As measured, unstrained BaSe (NaCl structure, Fm-3m) has a smallest direct gap of 3.66 eV (2 K, at X). At the GW (G0W0@PBE) level, rock-salt BaSe in #225 (under uniaxial strain of -2% in the [111] direction) shows a computed smallest direct gap of 3.227 eV.

At the GW (G0W0@PBEsol) level, perovskite KMgF3 shows a computed smallest direct gap of 11.72 eV.

At the PBE0@PBE level, alpha-GeTe (+2% (11-20) biaxial strain) shows a computed smallest direct gap of 1.381 eV.

In the lab, unstrained MgF2 (P42/mnm) shows a band gap of 12.2 eV. According to HSE, rutile MgF2 in P42/mnm (-2% uniaxial strain along [001]) has a computed smallest direct gap of 9.432 eV.

Measurements on unstrained SrCl2 (Fm-3m) find a band gap of 7.5 eV (Cl K and L2). According to GW (G0W0@LDA), fluorite-type SrCl2 in #225 (+1% (001) biaxial strain) has a computed smallest direct gap of 7.971 eV.

Experimentally, SiC (F-43m) has a smallest direct gap of 6.0 eV (cubic, 300 K). At the HSE06@PBE level, 3C-SiC in #216 shows a computed smallest direct gap of 5.767 eV.

At the r2SCAN0 level, MgTiSe3 in #148 shows a computed smallest direct gap of 2.315 eV.

In the lab, BN (hexagonal (layered), P63/mmc) shows a smallest direct gap of 6.42 eV (film, 300 K, photocurrent excitation spectroscopy). At the GFN1-xTB (tight binding) level, w-BN (at a pressure of 16 GPa) shows a computed smallest direct gap of 9.964 eV.

As measured, SrTe (Fm-3m) has a smallest direct gap of 3.6 eV (optical spectroscopy). At the HSE03 level, rock-salt SrTe shows a computed smallest direct gap of 3.023 eV.

In experiments on Si (phase not stated) at ambient pressure, the smallest direct gap is 3.4 eV (4.2 K, at Γ point). At the rSCAN level, lonsdaleite Si (at a pressure of 2 GPa) shows a computed smallest direct gap of 1.266 eV.

At the GW (G0W0@PBE) level, HfSiC2 in #160 shows a computed smallest direct gap of 1.683 eV.

Experiment gives PbTe (Fm-3m) a smallest direct gap of 0.32 eV (rocksalt, 300 K). At the GW (G0W0@PBE) level, rock-salt PbTe in Fm-3m shows a computed smallest direct gap of 1.066 eV.

According to PBE+D3(BJ), GaAlN2 in R3m (-1% uniaxial strain along [1-100]) has a computed smallest direct gap of 2.669 eV.

At the HSE06@PBE level, KLaS2 in #166 (+4.5% (0001) biaxial strain) shows a computed smallest direct gap of 3.923 eV.

At the HSE level, LuCuS2 in P3m1 (on the lattice of ScCuS2) shows a computed smallest direct gap of 3.057 eV.

In the lab, InP (F-43m) shows a band gap of 1.3 eV (p-type). According to GW (G0W0@LDA), zinc-blende InP in #216 (+3% [001] uniaxial strain, lateral dimensions fixed) has a computed smallest direct gap of 1.029 eV.

At the HSE level, fluoroperovskite CsCaF3 (at a pressure of 6 GPa) shows a computed smallest direct gap of 9.858 eV.

In the lab, Mg2SiO4 (forsterite, Pnma) shows a band gap of 8.7 eV (300 K, normal-incidence specular reflectance). According to HSE06@PBE, Mg2SiO4 in Fd-3m has a computed smallest direct gap of 6.956 eV.

As measured, K3Sb (Fm-3m) has a band gap of 1.4 eV (cubic, p-type photocathode). According to GGA-PBE, cubic K3Sb in Fm-3m has a computed smallest direct gap of 0.879 eV.

According to HSE06@PBE, AlBN2 in R3m (+1.6% biaxial strain in the (0001) plane, other dimensions held) has a computed smallest direct gap of 5.376 eV.

When Ga2AlN3 (alloy, P63mc) is measured, the band gap is 4.09 eV (film, photoluminescence peak). According to GLLB-SC, Ga2AlN3 in #156 (-1% (0001) biaxial strain) has a computed smallest direct gap of 3.930 eV.

Measurements on unstrained CsBr (CsCl type, Pm-3m) find a band gap of 7.3 eV (mostly low-temperature values). At the revPBE level, CsBr in Pm-3m (on the lattice of CsCl) shows a computed smallest direct gap of 4.793 eV.

According to PBE0, ScAlN2 in P-4m2 has a computed smallest direct gap of 4.998 eV.

According to HSE06@PBE, cubic antiperovskite Na3OCl (+0.5% (001) biaxial strain) has a computed smallest direct gap of 3.695 eV.

Experimentally, BP (F-43m) has a smallest direct gap of 4.25 eV (film, photo- and electroreflectance). At the r²SCAN level, wurtzite BP shows a computed smallest direct gap of 2.941 eV.

According to HSE, rhombohedral Al4C3 in R-3m (+1% biaxial strain in the (0001) plane) has a computed smallest direct gap of 2.906 eV.

When AlP (F-43m) is measured, the smallest direct gap is 3.6 eV (298 K, at zone centre). According to r²SCAN, zinc-blende AlP has a computed smallest direct gap of 3.890 eV.

In the lab, unstrained CdF2 (Fm-3m) shows a smallest direct gap of 8.4 eV. According to GGA-PBEsol, fluorite CdF2 in #225 (+0.75% (001) biaxial strain) has a computed smallest direct gap of 3.342 eV.

At the HSE06@PBE level, ordered Ge0.25Si0.75 in #156 (-1% (0001) biaxial strain) shows a computed smallest direct gap of 1.488 eV.

Measurements on SrSe (Fm-3m) find a smallest direct gap of 4.47 eV (NaCl type, single crystal, 2 K, direct gap at X point). At the HSE level, NaCl-type SrSe shows a computed smallest direct gap of 3.859 eV.

At the GGA-PBE level, ordered Sc0.5Ga0.5N in #166 (-1% (0001) biaxial strain) shows a computed smallest direct gap of 2.751 eV.

In the lab, MgO (Fm-3m) shows a band gap of 7.8 eV (direct). At the LAK level, MgO in #225 shows a computed smallest direct gap of 5.951 eV.